Simulation summary

hexagonal BiSCl (P63mc) / PBEsol+D3(BJ) / calculated smallest valence-to-conduction band gap at the same k-point: 1.510 eV; vs experiment: BiSCl (Pnma): band gap 1.89 eV (experimental value quoted from Springer Materials)
tetragonal Rb2PBr5 (I4mm) / HISS / K0: 10 GPa
trigonal ZnHg2Be3S6 (P3m1) / DFT-PBEsol (remark: without LO-TO splitting) / ω_max(Γ): 635 cm⁻¹
orthorhombic Mn2Fr2BrCl5 (Amm2), uniaxial ε_[100] = +2.4%, ε⊥ = 0 / DFT (r2SCAN) (remark: not the ground state) / lowest zone-center optical phonon frequency (negative if imaginary): 20.57 cm⁻¹
rhombohedral CdPb3Se2Te2 (R3m) / DFT (r2SCAN) / effective mass of electrons: 0.57 mₑ
tetragonal Nb3TiZr4Ge4 (I-42m) / DFT-PBEsol / density of states N(E) averaged over approximately EF ± 0.4 eV: 0.564 states/eV per atom / Voigt–Reuss–Hill shear modulus: 61.77 GPa / polycrystalline Young's modulus (Hill): 163.3 GPa / largest normal-mode wavenumber at the simulation cell's Brillouin-zone center: 316.5 cm⁻¹ / νH: 0.322 / longitudinal wave velocity of the polycrystalline aggregate: 5.588 km/s
monoclinic Ir2Cr (C2/m) / DFT-PBEsol / magnetic moment per atom: 0.0 μ_B/atom
monoclinic Pt2CuSi (C2/m) / DFT (r2SCAN) / volume: 14 Å³ per atom